First-principles data

With PBEsol, we obtain for K3ErI6 [Fm-3m, cubic] a net magnetic moment of 0.30 μB/atom.
With PBE+U, we obtain for Mn3ReO6 [P-1, triclinic] a net magnetic moment of 0.40 μB/atom.
Calculations on Co [Fm-3m, cubic] ((001) plane strained biaxially by +2.4%, remaining dimensions unchanged) with r2SCAN yield a net magnetic moment of 1.87 μB/atom. Experiment gives unstrained Co (fcc, Fm-3m) a saturation moment per atom of 1.7 μB (bulk phase value).
Calculations on Fe4Co [Fmmm, orthorhombic] (uniaxial [010] strain of +1%) with PBE yield a net magnetic moment of 2.30 μB/atom.
With WC, we obtain for PdPtMn2 [F-43m, cubic] (remark: not the ground state) a net magnetic moment of 2.02 μB/atom.
With AM05, we obtain for MgCoO2 [Pmn21, orthorhombic] ((010) plane strained biaxially by +2%, remaining dimensions unchanged) a net magnetic moment of 0.75 μB/atom.
With LDA, we obtain for ilmenite-type MnSnO3 [R-3] (+0.75% uniaxial strain along [1-100]) a net magnetic moment of 0.00 μB/atom.
Calculations on CuCd2ZnO4 [P3m1, trigonal] with PBEsol yield a net magnetic moment of 0.07 μB/atom.
Calculations on Zn2Cr3FeO8 [C2/m] with r2SCAN yield a net magnetic moment of 0.14 μB/atom.
Calculations on Ca2TiVO6 [P4/mmm, tetragonal] (at p = 6 GPa) with r2SCAN (remark: doubtful) yield a net magnetic moment of 0.10 μB/atom.
With HSE06, we obtain for FeSe [Cmme, orthorhombic] a net magnetic moment of 0.00 μB/atom.
With PBEsol, we obtain for FeSi-type MnSi (uniaxial [110] strain of +3%) a net magnetic moment of 0.49 μB/atom. Experimentally, unstrained MnSi (P213) has a saturation moment per atom of 0.2 μB (magnetization measurement).
Calculations on ordered Cd0.5Zn0.5MnS2 [Pm, monoclinic] with HSE06 (remark: not the ground state) yield a net magnetic moment of 1.25 μB/atom.
Calculations on PtNi3 [Pmmm, orthorhombic] (ε = +2.4% along [010], all other strain components zero) with PBEsol yield a net magnetic moment of 0.59 μB/atom. When unstrained Ni0.75Pt0.25 (alloy) is measured, the saturation moment per atom is 0.44 μB.
With RPBE, we obtain for LiRu3S6 [P-3m1, trigonal] a net magnetic moment of 0.07 μB/atom.
With PBEsol+U, we obtain for cubic perovskite KNiF3 [Pm-3m] a net magnetic moment of 0.00 μB/atom.
With PBE, we obtain for EuAl2Si2 [P-3m1, trigonal] a net magnetic moment of 1.37 μB/atom. As measured, EuAl2Si2 (P-3m1) has a saturation moment per atom of 1.4 μB (single crystal, in a saturating field, 2 K, SQUID magnetisation).
Calculations on Cu2NiI6O18 [P-1, triclinic] with PBE+U yield a net magnetic moment of 0.15 μB/atom.
With r2SCAN, we obtain for hexagonal perovskite RbNiCl3 (uniaxial [0001] strain of +2%) a net magnetic moment of 0.40 μB/atom.
With rSCAN, we obtain for cubic perovskite BaRuO3 a net magnetic moment of 0.46 μB/atom. Experimentally, BaRuO3 (Pm-3m) has a saturation moment per atom of 0.16 μB (3C cubic perovskite).
With LAK, we obtain for CrTe2 [Pa-3] (spins ferromagnetic) a net magnetic moment of 1.33 μB/atom. When CrTe2 (P-3m1) is measured, the saturation moment per atom is 0.7 μB (magnetisation).
With PBEsol, we obtain for IrCo2NiCu4 [P4/mmm, tetragonal] a net magnetic moment of 0.52 μB/atom.
Calculations on B2 CoFe (uniaxial [110] strain of -3%) with RPBE yield a net magnetic moment of 2.31 μB/atom. When unstrained CoFe (CuZn type, Pm-3m) is measured, the saturation moment per atom is 2.35 μB (0 K, ordered state).
Calculations on Fe6PtPd5 [P4/mmm, tetragonal] with LDA yield a net magnetic moment of 1.60 μB/atom.
With r2SCAN, we obtain for PtFe [Pm-3m] (remark: not the ground state) a net magnetic moment of 1.81 μB/atom. Experimentally, PtFe (L1_0, P4/mmm) has a saturation moment per atom of 1.7 μB (approximate value, magnetometry).
Calculations on LiCrRhO4 [Imma] with PBE+U yield a net magnetic moment of 0.29 μB/atom.
With PBE, we obtain for CsMnCl3 [R-3m] (-3% uniaxial strain along [1-100]) (remark: not the ground state) a net magnetic moment of 1.00 μB/atom.
With r2SCAN, we obtain for Na2CuF4 [P21/c, monoclinic] a net magnetic moment of 0.14 μB/atom.
Calculations on ordered NiHf0.5Ti0.5O3 [R3, rhombohedral] ((0001) plane strained biaxially by +1.6%, remaining dimensions unchanged) with LDA+U yield a net magnetic moment of 0.40 μB/atom.
Calculations on ZnCo2Ge [Fm-3m, cubic] with PBEsol yield a net magnetic moment of 0.00 μB/atom.
With BLYP, we obtain for MnFePd6 [P4/mmm, tetragonal] a net magnetic moment of 1.08 μB/atom.
With PBE, we obtain for ordered W0.5Mo0.5Co3 [P-6m2, hexagonal] (ε = +2% along [11-20], all other strain components zero) a net magnetic moment of 0.23 μB/atom.